How well do first-principles methods describe KNdP4O12 (P21)?

Volume. Calculations give 13.63 Å³/atom with r2SCAN0 and 13.78 Å³/atom with r2SCAN. Experiment gives 13.72 Å³/atom (diffraction).

Density. Calculations give 3.38 g/cm³ with r2SCAN0 and 3.34 g/cm³ with r2SCAN. In the lab it is 3.38 g/cm³ (monoclinic, from lattice constants).